Simulation summary

HSE06 gives BeCdO₂ (space group I4̄2d, no. 122) a calculated widest DOS gap near the Fermi level E_F of 2.925 eV and a calculated occupied-unoccupied gap of 2.925 eV.

PBEsol predicts that RaThN2 (space group P63/mmc) has a calculated widest DOS gap near the Fermi level E_F of 0.261 eV and a calculated occupied-unoccupied gap of 0.261 eV.

HSE06 gives neutral antisite Se on the Pb sublattice (site 2 of 5) in Mg₃Pb₅S₇Se (space group Cm, no. 8) (48-atom cell) a calculated widest DOS gap near the Fermi level E_F of 0.832 eV and a calculated occupied-unoccupied gap of 0.832 eV.

PBEsol gives a Ni-on-Cu substitution in K₅CuSb₂ (space group R3̄m, no. 166) (1 in 4) a calculated widest DOS gap near the Fermi level E_F of 0.441 eV and a calculated occupied-unoccupied gap of 0.000 eV.

r2SCAN predicts that a Sb-on-As substitution (site 3 of 7) in In₄GaAl₂As₇ (space group Cm, no. 8) (1 in 21) has a calculated widest DOS gap near the Fermi level E_F of 0.735 eV and a calculated occupied-unoccupied gap of 0.735 eV.

r2SCAN+D3(BJ) predicts that Mg₂CdSn₃O₆ (space group P1, no. 1) has a calculated widest DOS gap near the Fermi level E_F of 1.972 eV and a calculated occupied-unoccupied gap of 1.972 eV.

GFN1-xTB (tight binding) predicts that a Bi-on-Se substitution (site 1 of 2) in a sheet of Zr₃S₂Se₄ (1 in 12) has a calculated widest DOS gap near the Fermi level E_F of 0.442 eV and a calculated occupied-unoccupied gap of 0.000 eV.

HSE06 predicts that a Ti-on-Sc substitution in ScGeTaO₆ (space group P4₂nm, no. 102) (1 in 4) has a calculated widest DOS gap near the Fermi level E_F of 1.993 eV, a calculated occupied-unoccupied gap of 1.871 eV, a net spin magnetisation per cell of 1 μ_B and a largest on-site spin moment of 0.676 μ_B.

When undoped MoO3 (orthorhombic alpha-MoO3, Pnma) is measured, the band gap is 3.2 eV. TASK predicts that a Zr-on-Mo substitution in α-MoO₃ (space group Pnma, no. 62) (25% Zr) has a calculated widest DOS gap near the Fermi level E_F of 1.026 eV and a calculated occupied-unoccupied gap of 1.026 eV.

DD-PBE0 gives Sr₂CN₂F₂ (space group P3̄m1, no. 164) a calculated widest DOS gap near the Fermi level E_F of 6.885 eV and a calculated occupied-unoccupied gap of 6.885 eV.

DD-RSH-CAM gives Fe substituting for Sc in thortveitite (Sc2Si2O7) (space group C2/m) (1 in 8) a calculated widest DOS gap near the Fermi level E_F of 7.812 eV, a calculated occupied-unoccupied gap of 7.812 eV, a net spin magnetisation per cell of 5 μ_B and a largest on-site spin moment of 4.470 μ_B.

HSE06 predicts that a Sb-on-Hg substitution (site 2 of 2) in ordered Cd₀.₂₅Hg₀.₇₅Se (space group Pmn2₁, no. 31) (8.33% Sb) has a calculated widest DOS gap near the Fermi level E_F of 0.657 eV and a calculated occupied-unoccupied gap of 0.000 eV.